First-principles data

Formula, Space group, Case, Method, Cell volume per atom [Å^3/atom], experiment
La3V2N6, I4/mmm, -, r²SCAN, 14, volume 14.01 Å³/atom (diffraction)
Nb2CSe2, R-3m, -, r²SCAN+rVV10, 17, -
CuCrSe2, R3m, -, r²SCAN, 19, volume 18.89 Å³/atom (diffraction)
La0.5Bi1.5O2Te, I4/mmm, random alloy, r²SCAN, 21, -
HoNiO3 perovskite, Pnma, -, r²SCAN, 10, volume 10.60 Å³/atom (diffraction)
rock-salt SnAs, Fm-3m, -, r²SCAN, 24, -
Mn0.367Al0.633Sb, F-43m, random alloy, r²SCAN+rVV10, 29, -
Hf0.75Ti0.25B2, P6/mmm, random alloy, r²SCAN, 10, -
pyrochlore Y2Mn2O7, -, -, r²SCAN+U, 11, "volume 11.06 Å³/atom (298 K, diffraction)"
Mg0.625Cd0.375GeAs2, I-42d, random alloy, r²SCAN+rVV10, 25, -
NaCl-type TbP, -, -, r²SCAN, 23, volume 23.00 Å³/atom (diffraction)
CaTi0.75V0.25O3, Pnma, random alloy, r²SCAN+U, 11, -
La3As2, R-3m, -, r²SCAN+rVV10, 33, -
Ba6RhPd, C2/m, -, r²SCAN+rVV10, 48, -
Y0.631Sc0.369N, Fm-3m, random alloy, r²SCAN, 13, -
Bi3SbSe6, P21/m, -, r²SCAN+rVV10, 29, -
Co2FeGa0.5Si0.5, Fm-3m, random alloy, r²SCAN, 11, -
TiP2O6F2, P-3, -, r²SCAN+rVV10, 13, -
Cu2MgSiSe0.417S3.583, Pmn21, random alloy, r²SCAN, 19, -
MgO0.062Te0.938, P63mc, random alloy, r²SCAN+rVV10, 31, -
quadruple perovskite YCu3Mn4O12, -, -, r²SCAN+U, 10, volume 9.54 Å³/atom (diffraction)
Sr3WO6, P21/c, -, r²SCAN, 15, -
rutile-type TaO2, -, -, r²SCAN, 12, TaO2 (I41/a): volume 11.31 Å³/atom (diffraction)
AuIn0.524Al1.476, Fm-3m, random alloy, r²SCAN, 19, -